Computed values

MoO3 (R3) by r²SCAN+rVV10 -> compression modulus 77 GPa
Ca2MgS3 (P-3m1) by DFT-HSE06 -> atomic volume 21.2 Å3/atom
Ba3BN3 (P212121), temperature: 900, bands: hse06, carriers: electrons, doping: 19 by perturbation theory (r²SCAN) -> high-frequency dielectric constant ε∞ used in the AMSET calculation 5.5
Ba8CdSnSb6O24 (I-4m2) by r²SCAN+rVV10 -> magnetic moment per atom 0.00 μB per atom
ZnCoRhO4 (P4122), temperature: 300 by DFT-HSE06 -> largest eigenvalue of the κl tensor at room temperature (HSE06 + BTE) 50.28 W/(m·K), average lattice thermal conductivity without isotope scattering at room temperature from the Boltzmann transport equation using HSE06 51.05 W/(m·K), relative weight of the four-phonon channel in the scattering of phonons that carry heat, from HSE06-based Boltzmann transport at room temperature 3.7 %, κ-weighted median phonon MFP (HSE06, BTE, 300 K) 244.7 nm, κ_lat (a axis, 300 K, HSE06 BTE) 48.96 W/(m·K), b-axis lattice thermal conductivity at room temperature (HSE06, phonon BTE) 48.96 W/(m·K)
MgCo2O4 (P4122) by Boltzmann equation in r²SCAN (remark: without scattering by spins) -> κL anisotropy (max/min) at room temperature from the r²SCAN phonon BTE 1.11, κ_lat along the lowest-conductivity axis (T = 300 K, BTE, r²SCAN) 31.25 W/(m·K), BTE-calculated mean phonon thermal conductivity κph at room temperature using the r²SCAN functional 32.36 W/(m·K)
PtGeSe (P213) by r²SCAN+rVV10 -> rigidity modulus 80 GPa, E-modulus 203 GPa
Ag2NiSnO4 (P2/m) by r²SCAN+U -> max. atomic moment 1.69 Bohr magnetons, magnetic polarization J 0.00 T, energy gain of the FM state over the most stable alternative spin configuration -5 meV per magnetic atom
PtGaAl (F-43m) by DFT-r2SCAN -> photon-energy span of the hyperbolic band 0.00 eV, chroma C* 28, lightness in CIE L*a*b* colour space 93, a* (CIE 1976 L*a*b*) -8, color coordinate b* 27, minimum plasma frequency over polarization directions 8.34 eV
TlAgAl2Si2O8 (R3) by DFT-r2SCAN -> magnetic moment per atom 0.00 μB per atom
La2HfTiO4N2 (P21) by DFT-r2SCAN -> rigidity modulus 98 GPa, E-modulus 249 GPa
BaBi2O (P-3m1) by a learned potential, on a structure that the potential relaxed and DFT didn't -> MLIP-relaxed volume (no DFT relaxation) 31.26 Å3/atom, MLFF formation energy E_form of the MLFF-optimised structure without DFT re-optimisation -1.304 eV/atom, machine-learned force field energy above the hull of competing phases (MLFF-optimised geometry, not optimised by DFT) 133 meV per atom
MgAlSiBAs4 (I-4) by DFT-r2SCAN -> atomic volume 20.4 Å3/atom
Dy2V2O7 (Fd-3m) by r²SCAN+U -> calculated density 7.17 g/cm3, energy above the lowest-energy combination of other phases 46 meV per atom
HgCd3Te4 (P-43m) by r²SCAN+rVV10 -> theoretical energy band gap 0.71 eV [expt.: Cd0.75Hg0.25Te (alloy, F-43m): optical gap = 1.03 eV (film, electrodeposited, annealed at 300 C, optical absorption)]
CuAs2Te2 (R-3m) by rev-vdW-DF2 -> atomic volume 24.0 Å3/atom
CaZn3Sb8O16 (P2) by Meep, on r²SCAN+rVV10 with the gap of HSE06 -> wire-grid polarisation extinction ratio for 193 nm light 30.4 dB, pass-axis transmittance of the wire grid at 193 nm 29 %
Y2ThSi12O4 (R-3m), (10-17) surface by DFT-r2SCAN -> specific surface energy 1.38 J m⁻²
K4NaCo12Te12 (Cmmm) by DFT-r2SCAN -> max. atomic moment 2.05 Bohr magnetons, magnetic polarization J 0.00 T, absolute spin polarisation at the Fermi level 0.00 %, energy gain of the FM state over the most stable alternative spin configuration -30 meV per magnetic atom
Sc2NiIn (Fm-3m) by DFT-PBEsol -> compression modulus 95 GPa
Cu3ZnGa2 (R3m) by DFT-r2SCAN -> calculated density 7.83 g/cm3, energy above the lowest-energy combination of other phases 59 meV per atom, E_coh per atom 3.20 eV/atom, N(EF) 0.26 per eV per atom
Mg17HgSi9 (P31m) by DFT-r2SCAN -> compression modulus 58 GPa
(001)-oriented Ni3CdZn2Al12 surface (P4/mmm), spin polarisation off by DFT-r2SCAN -> workfunction 3.81 eV
(110)-oriented ZrTe3 surface (Cmcm) by r²SCAN+D4 -> specific surface energy 0.11 J m⁻²
BaCeP2 (R-3m) by DFT-HSE06 -> theoretical minimum direct energy gap 1.24 eV
UB12 (Fm-3m) by Meep, on r²SCAN -> wire-grid polarisation extinction ratio for 365 nm light 31.5 dB, pass-axis transmittance of the wire grid at 365 nm 66 %
Hf3AlB8 (P6/mmm), spin-orbit: if heavy by the Boltzmann equation for a metal (r²SCAN, scaled by Ziman's formula, with PBEsol's spin-orbit correction) -> phonon contribution to the resistivity at 77 K from Ziman's formula with the r2SCAN functional and any spin-orbit coupling (SOC) correction 0.88 μΩ cm
GeTe2 (P-3m1) by DFT-PBEsol -> calculated density 6.79 g/cm3, energy above the lowest-energy combination of other phases 64 meV per atom, N(EF) 0.56 per eV per atom
AcBi2 (C2/m) by r²SCAN+rVV10 -> magnetic moment per atom 0.00 μB per atom
SrZnO2 (Pnma) by DFT-r2SCAN -> atomic volume 13.8 Å3/atom [expt.: volume = 13.90 Å³/atom (diffraction)]
BeAl2S4 (Fd-3m), (111) surface by DFT-r2SCAN (remark: may be polar) -> specific surface energy 1.24 J m⁻²
ZrFe4Zn (F-43m) by DFT-r2SCAN -> calculated density 7.64 g/cm3, energy above the lowest-energy combination of other phases 93 meV per atom, E_coh per atom 4.36 eV/atom, N(EF) 1.25 per eV per atom